DFT results

In experiments on PbZr0.5Ti0.5O3 (perovskite, P4mm), the electronic permittivity is 5.64 (film, spectroscopic ellipsometry). According to DFT (r2SCAN), monoclinic Pb₂ZrTiO₆ (PZT 50/50) in Cm has a position of the strongest Raman peak of 54 1/cm, an integrated intensity of the strongest Raman line as a percentage of the total of 15, a scattering efficiency of the strongest Raman-active phonon of 330 ×10⁻⁹ per cm per sr, a Raman scattering efficiency integrated over the whole spectrum of 2300 ×10⁻⁹ per cm per sr and an average electronic permittivity ε_el of 5.79.

According to DFT (r2SCAN), Mg3N2 in Ia-3 has a position of the strongest Raman peak of 384 1/cm, an integrated intensity of the strongest Raman line as a percentage of the total of 65, a scattering efficiency of the strongest Raman-active phonon of 460 ×10⁻⁹ per cm per sr, a Raman scattering efficiency integrated over the whole spectrum of 710 ×10⁻⁹ per cm per sr and an average electronic permittivity ε_el of 4.87.

According to DFT (r2SCAN), rhombohedral Ag₃AuS₂ in R32 has a position of the strongest Raman peak of 55 1/cm, an integrated intensity of the strongest Raman line as a percentage of the total of 55, a scattering efficiency of the strongest Raman-active phonon of 4900 ×10⁻⁹ per cm per sr, a Raman scattering efficiency integrated over the whole spectrum of 8900 ×10⁻⁹ per cm per sr and an average electronic permittivity ε_el of 7.42.

At the DFT (r2SCAN) level, Ga4B6O15 in R3 shows a position of the strongest Raman peak of 349 1/cm, an integrated intensity of the strongest Raman line as a percentage of the total of 19, a scattering efficiency of the strongest Raman-active phonon of 14 ×10⁻⁹ per cm per sr, a Raman scattering efficiency integrated over the whole spectrum of 76 ×10⁻⁹ per cm per sr and an average electronic permittivity ε_el of 2.78.

At the DFT (r2SCAN) level, 2H-copper scandium oxide shows a position of the strongest Raman peak of 409 1/cm, an integrated intensity of the strongest Raman line as a percentage of the total of 39, a scattering efficiency of the strongest Raman-active phonon of 150 ×10⁻⁹ per cm per sr, a Raman scattering efficiency integrated over the whole spectrum of 380 ×10⁻⁹ per cm per sr and an average electronic permittivity ε_el of 5.50.

According to r2SCAN+rVV10 and r2SCAN, BaGa2As2 in P21/c has a position of the strongest Raman peak of 163 1/cm, an integrated intensity of the strongest Raman line as a percentage of the total of 38, a scattering efficiency of the strongest Raman-active phonon of 5000 ×10⁻⁹ per cm per sr, a Raman scattering efficiency integrated over the whole spectrum of 13000 ×10⁻⁹ per cm per sr and an average electronic permittivity ε_el of 11.51.

At the DFT (r2SCAN) level, Li6O(PO4)Br in F-43m shows a position of the strongest Raman peak of 932 1/cm, an integrated intensity of the strongest Raman line as a percentage of the total of 54, a scattering efficiency of the strongest Raman-active phonon of 35 ×10⁻⁹ per cm per sr, a Raman scattering efficiency integrated over the whole spectrum of 66 ×10⁻⁹ per cm per sr and an average electronic permittivity ε_el of 2.73.

According to DFT (r2SCAN), orthorhombic P₄ON₆ in Pnnm has a position of the strongest Raman peak of 555 1/cm, an integrated intensity of the strongest Raman line as a percentage of the total of 31, a scattering efficiency of the strongest Raman-active phonon of 88 ×10⁻⁹ per cm per sr, a Raman scattering efficiency integrated over the whole spectrum of 280 ×10⁻⁹ per cm per sr and an average electronic permittivity ε_el of 3.38.

According to DFT (r2SCAN), monoclinic CoSi₃P₃ in P2₁ has a position of the strongest Raman peak of 339 1/cm, an integrated intensity of the strongest Raman line as a percentage of the total of 7, a scattering efficiency of the strongest Raman-active phonon of 1100 ×10⁻⁹ per cm per sr, a Raman scattering efficiency integrated over the whole spectrum of 16000 ×10⁻⁹ per cm per sr and an average electronic permittivity ε_el of 16.31.

At the DFT (r2SCAN) level, monoclinic Ba₂BiTaO₆ shows a position of the strongest Raman peak of 183 1/cm, an integrated intensity of the strongest Raman line as a percentage of the total of 29, a scattering efficiency of the strongest Raman-active phonon of 100 ×10⁻⁹ per cm per sr, a Raman scattering efficiency integrated over the whole spectrum of 350 ×10⁻⁹ per cm per sr and an average electronic permittivity ε_el of 5.14.

According to r2SCAN+rVV10 and r2SCAN, orthorhombic ScInTe₃ in Cmc2₁ has a position of the strongest Raman peak of 119 1/cm, an integrated intensity of the strongest Raman line as a percentage of the total of 35, a scattering efficiency of the strongest Raman-active phonon of 10000 ×10⁻⁹ per cm per sr, a Raman scattering efficiency integrated over the whole spectrum of 30000 ×10⁻⁹ per cm per sr and an average electronic permittivity ε_el of 9.65.

At the DFT (r2SCAN) level, rhombohedral yttrium oxyfluoride in R-3m shows a position of the strongest Raman peak of 462 1/cm, an integrated intensity of the strongest Raman line as a percentage of the total of 44, a scattering efficiency of the strongest Raman-active phonon of 92 ×10⁻⁹ per cm per sr, a Raman scattering efficiency integrated over the whole spectrum of 210 ×10⁻⁹ per cm per sr and an average electronic permittivity ε_el of 3.24.

At the DFT (r2SCAN) level, apatite-type Ba₁₀(PO₄)₆S shows a position of the strongest Raman peak of 928 1/cm, an integrated intensity of the strongest Raman line as a percentage of the total of 27, a scattering efficiency of the strongest Raman-active phonon of 47 ×10⁻⁹ per cm per sr, a Raman scattering efficiency integrated over the whole spectrum of 170 ×10⁻⁹ per cm per sr and an average electronic permittivity ε_el of 2.98.

At the r2SCAN+rVV10 and r2SCAN level, monoclinic Ag₂In₂TeS₃ in C2 shows a position of the strongest Raman peak of 267 1/cm, an integrated intensity of the strongest Raman line as a percentage of the total of 30, a scattering efficiency of the strongest Raman-active phonon of 5100 ×10⁻⁹ per cm per sr, a Raman scattering efficiency integrated over the whole spectrum of 17000 ×10⁻⁹ per cm per sr and an average electronic permittivity ε_el of 7.42.

According to DFT (r2SCAN), tetragonal Ca₄AsNSe in I4mm has a position of the strongest Raman peak of 371 1/cm, an integrated intensity of the strongest Raman line as a percentage of the total of 42, a scattering efficiency of the strongest Raman-active phonon of 500 ×10⁻⁹ per cm per sr, a Raman scattering efficiency integrated over the whole spectrum of 1200 ×10⁻⁹ per cm per sr and an average electronic permittivity ε_el of 6.47.

According to r2SCAN+rVV10 and r2SCAN, hexagonal Cs₃In₂Br₉ in P6₃/mmc has a position of the strongest Raman peak of 159 1/cm, an integrated intensity of the strongest Raman line as a percentage of the total of 32, a scattering efficiency of the strongest Raman-active phonon of 340 ×10⁻⁹ per cm per sr, a Raman scattering efficiency integrated over the whole spectrum of 1100 ×10⁻⁹ per cm per sr and an average electronic permittivity ε_el of 3.28.

According to DFT (r2SCAN), tetragonal Ga₂MoO₆ in P4₂/mnm has a position of the strongest Raman peak of 832 1/cm, an integrated intensity of the strongest Raman line as a percentage of the total of 35, a scattering efficiency of the strongest Raman-active phonon of 1000 ×10⁻⁹ per cm per sr, a Raman scattering efficiency integrated over the whole spectrum of 2900 ×10⁻⁹ per cm per sr and an average electronic permittivity ε_el of 5.99.

According to DFT (r2SCAN), orthorhombic CaAl₂Se₂S₂ in Cccm has a position of the strongest Raman peak of 322 1/cm, an integrated intensity of the strongest Raman line as a percentage of the total of 39, a scattering efficiency of the strongest Raman-active phonon of 590 ×10⁻⁹ per cm per sr, a Raman scattering efficiency integrated over the whole spectrum of 1500 ×10⁻⁹ per cm per sr and an average electronic permittivity ε_el of 4.89.

When BeO (P63mc) is measured, the electronic permittivity is 3 (wurtzite). According to DFT (r2SCAN), wurtzite beryllium oxide in P6₃mc has a position of the strongest Raman peak of 695 1/cm, an integrated intensity of the strongest Raman line as a percentage of the total of 42, a scattering efficiency of the strongest Raman-active phonon of 5.6 ×10⁻⁹ per cm per sr, a Raman scattering efficiency integrated over the whole spectrum of 13 ×10⁻⁹ per cm per sr and an average electronic permittivity ε_el of 2.95.

At the r2SCAN+rVV10 and r2SCAN level, trigonal WMoSe₄ in P-3m1 shows a position of the strongest Raman peak of 254 1/cm, an integrated intensity of the strongest Raman line as a percentage of the total of 45, a scattering efficiency of the strongest Raman-active phonon of 2000 ×10⁻⁹ per cm per sr, a Raman scattering efficiency integrated over the whole spectrum of 4400 ×10⁻⁹ per cm per sr and an average electronic permittivity ε_el of 12.30.

At the DFT (r2SCAN) level, orthorhombic AgRhGeS₄ in Imma shows a position of the strongest Raman peak of 410 1/cm, an integrated intensity of the strongest Raman line as a percentage of the total of 51, a scattering efficiency of the strongest Raman-active phonon of 9100 ×10⁻⁹ per cm per sr, a Raman scattering efficiency integrated over the whole spectrum of 18000 ×10⁻⁹ per cm per sr and an average electronic permittivity ε_el of 11.03.

According to DFT (r2SCAN), rhombohedral CaLa₂HfO₆ in R3 has a position of the strongest Raman peak of 212 1/cm, an integrated intensity of the strongest Raman line as a percentage of the total of 23, a scattering efficiency of the strongest Raman-active phonon of 120 ×10⁻⁹ per cm per sr, a Raman scattering efficiency integrated over the whole spectrum of 510 ×10⁻⁹ per cm per sr and an average electronic permittivity ε_el of 4.16.

At the DFT (r2SCAN) level, rhombohedral ZnGaAsS in R3m shows a position of the strongest Raman peak of 202 1/cm, an integrated intensity of the strongest Raman line as a percentage of the total of 33, a scattering efficiency of the strongest Raman-active phonon of 530 ×10⁻⁹ per cm per sr, a Raman scattering efficiency integrated over the whole spectrum of 1600 ×10⁻⁹ per cm per sr and an average electronic permittivity ε_el of 7.95.

According to DFT (r2SCAN), PdSeO4 in C2/c has a position of the strongest Raman peak of 408 1/cm, an integrated intensity of the strongest Raman line as a percentage of the total of 20, a scattering efficiency of the strongest Raman-active phonon of 830 ×10⁻⁹ per cm per sr, a Raman scattering efficiency integrated over the whole spectrum of 4100 ×10⁻⁹ per cm per sr and an average electronic permittivity ε_el of 4.09.